DFT results

SnHgCu₂S₄(110) slab (Pmn2₁), thickness t = 10.1 Å / sX-LDA / calculated E_g 1.42 eV [measured: bulk SnHgCu2S4 (I-42m): band gap = 0.83 eV (powder, UV/Vis/NIR diffuse reflectance)]
beta-cristobalite silicon(IV) oxide (I4̄2d) / r2SCAN / atomic volume 15.0 Å3/atom [measured: SiO2 (P3221): volume = 12.56 Å³/atom (diffraction)]
TlFe₂Se₂(100) slab (I4/mmm), thickness t = 7.2 Å / r2SCAN / calculated E_g 0.00 eV
neptunyl difluoride (R3̄m) / r²SCAN+D3(BJ) / maximum spin magnetic moment on a single atom 0.790 μ_B